{"formula": "BaGe6N8", "sg": "Imm2, #44", "xc": "an optimally tuned hybrid with spin-orbit coupling", "calculated band gap [eV]": 4.54}
{"formula": "silver orthothiophosphate (Ag3PS4)", "sg": "Pmn21, #31", "xc": "TASK", "calculated band gap [eV]": 2.36, "experiment": "band gap = 2.43 eV (powder, diffuse reflectance)"}
{"formula": "As4Se5", "sg": "P21, #4", "xc": "DD-RSH-CAM with spin-orbit coupling", "calculated band gap [eV]": 2.20}
{"formula": "BaZnBO3F", "sg": "P-6, #174", "xc": "evGW0", "calculated band gap [eV]": 6.82, "experiment": "optical gap = 5.56 eV (UV cut-off)"}